First-principles data

According to GFN1-xTB (tight binding), GaP (space group R-3m) (+1% biaxial strain in the (11-20) plane) has a volume of 23.9 Å³ per atom. Experimentally, unstrained GaP (F-43m) has a volume of 20.24 Å³/atom (diffraction).